Calculated properties

## CaZnO2 (space group P-4m2, tetragonal)
SevenNet-l3i5 (machine-learned potential) results
cell volume per atom: 14.9 Å3/atom

## GaAl2BN4 (space group P-6m2), at 4 GPa
PBE+D3(BJ) results
cell volume per atom: 10.9 Å3/atom

## CsInCl4 (space group P42/nmc)
DFT-PBEsol results
cell volume per atom: 37.7 Å3/atom

## ZrSi2-type HfSi2
DFT-PBEsol results
cell volume per atom: 15.9 Å3/atom
measured: volume = 16.23 Å³/atom (diffraction)

## ordered Sc0.75In0.25N (space group R-3m, rhombohedral), ε_[0001] = -4.5%, uniaxial
DFT-PBEsol results
cell volume per atom: 11.2 Å3/atom

## Ga4SbAs2P (space group P-42m, tetragonal), under biaxial strain of +1% in the (001) plane
GFN1-xTB (tight binding) results
cell volume per atom: 25.1 Å3/atom

## NaAg2SbS4 (space group I-42m, tetragonal)
SevenNet-l3i5 (machine-learned potential) results
cell volume per atom: 26.2 Å3/atom

## NaCl-type YS
optB88-vdW results
cell volume per atom: 21.2 Å3/atom
measured: volume = 20.65 Å³/atom (diffraction)

## Mn6SnGeC2 (space group P4/mmm, tetragonal)
DFT-PBE results
cell volume per atom: 11.3 Å3/atom

## CdSn2ZnO4 (space group Imm2, orthorhombic)
DFT-PBE results
cell volume per atom: 18.6 Å3/atom

## MgO (space group Fm-3m), +1.2% biaxial strain in the (001) plane
SCAN results
cell volume per atom: 9.4 Å3/atom
measured: unstrained MgO (Fm-3m): volume = 9.33 Å³/atom (298 K, diffraction)

## wurtzite HgTe
PBEsol+D3(BJ) results
cell volume per atom: 33.8 Å3/atom
measured: HgTe (F-43m): volume = 33.85 Å³/atom (diffraction)

## MoIr (space group P-3m1, trigonal)
MACE-MPA-0 (machine-learned potential) results
cell volume per atom: 14.9 Å3/atom
measured: MoIr (Pmma): volume = 14.64 Å³/atom (diffraction)

## Ba2ZrTiO6 (space group P4/mmm, tetragonal), ε_[001] = +1%, uniaxial
MACE-MPA-0 (machine-learned potential) results
cell volume per atom: 14.4 Å3/atom

## ordered W0.25Mo0.75S2 (space group Pmm2, orthorhombic), under biaxial strain of +2% in the (010) plane
PET-OMAD-S+D3(BJ) (machine-learned potential) results
cell volume per atom: 16.9 Å3/atom

## TaSbO5 (space group P1, triclinic), P1 ordering, 33% unlike pairs
SevenNet-l3i5 (machine-learned potential) results
cell volume per atom: 14.1 Å3/atom

## CoAl2 (space group Cmmm)
DFT (LDA) results
cell volume per atom: 12.2 Å3/atom

## Ag5Ge2 (space group R-3m), -1% biaxial strain in the (10-10) plane
DFT-PBEsol results
cell volume per atom: 17.7 Å3/atom

## W4Se7Te (space group P3m1), -4.5% biaxial strain in the (0001) plane
PBE+D3(BJ) results
cell volume per atom: 18.9 Å3/atom

## Mg3GaC (space group Pm-3m, cubic)
RPBE results
cell volume per atom: 17.7 Å3/atom

## tetragonal PbTiO3 (space group P4mm)
PET-MAD-S 1.6 (machine-learned potential) results
cell volume per atom: 13.1 Å3/atom
measured: volume = 12.63 Å³/atom (diffraction)

## GeSb2Se2Te2 (space group R3m, rhombohedral)
PBE+rVV10L results
cell volume per atom: 28.5 Å3/atom

## WMoO6 (space group Cmm2), +1.5% uniaxial strain along [001]
DFT-PBEsol results
cell volume per atom: 14.0 Å3/atom

## rock-salt BaS (space group Fm-3m)
DFT-r2SCAN results
cell volume per atom: 33.2 Å3/atom
measured: volume = 32.58 Å³/atom (diffraction)